Calculated properties

At the G₀W₀@r2SCAN level, Ba2YInSe5 (Cmc21) (geometry: r2SCAN-rVV10) shows a computed electronic band gap of 2.56 eV. As measured, Ba2YInSe5 (Cmc21) has a band gap of 2.31 eV (powder, diffuse reflectance).
According to B3LYP, MoI2 (Cmce) (remark: it relaxed far from the starting structure) has a computed minimum direct energy gap of 2.85 eV.
At the revTPSS level, K4Nb2S11 (Pca21) shows an a-axis lattice constant of 13.358 Å, a b-axis lattice constant of 7.552 Å and a lattice constant c of 18.201 Å. Measurements on it find a = 13.107, b = 7.471, c = 17.966 Å (293 K, diffraction, on the paper's own axes).
At the vdW-DF-cx level, KCN (Pmmn) shows an atomic volume of 22.7 Å³ per atom.
At the BEEF-vdW level, orthorhombic SnSe (Pnma) shows an atomic volume of 30.0 Å³ per atom. When SnSe (Fm-3m) is measured, the volume is 27.27 Å³/atom (diffraction).
At the PBE+D3 level, lacunar spinel GaV4Se8 (F-43m) shows an a-axis lattice constant of 10.063 Å. As measured, it has a = 10.135 Å (diffraction).
According to rev-vdW-DF2, hcp Dy (P63/mmc) has a C33 of 88.6 GPa, a C44 of 24.2 GPa and a C66 of 25.7 GPa. Experimentally, Dy (P63/mmc) has a C33 of 78.7 GPa (hcp, single crystal, 298 K), a C44 of 24.3 GPa (hcp, single crystal, 298 K) and a C66 of 26.4 GPa (hexagonal, single crystal, 4.2 K).
According to r2SCAN+rVV10, EuGa2Se4 (Fddd) has a cohesive energy per atom of 3.96 eV atom⁻¹.
At the HSEsol level, CdTe shows an ε_inf of 7.21. When CdTe (F-43m) is measured, the electronic permittivity is 7.2 (cubic).
At the DFT-HSE06 level, K3B6O10Br (R3m) shows an atomic volume of 13.2 Å³ per atom. As measured, it has a volume of 13.08 Å³/atom (293 K, diffraction).
At the HSE06+D3 level, LiF (remark: of the electrons alone, at long wavelengths) shows a refractive index n of 1.41 and a birefringence of 0.000. As measured, it has a refractive index of 1.39 (average index).
According to DFT-r2SCAN, cassiterite (SnO2) (remark: without LO-TO splitting) has a top zone-centre optical mode of 764 cm-1. In the lab, it shows a highest zone-centre phonon of 779.2 cm⁻¹ (rutile, powder, Raman).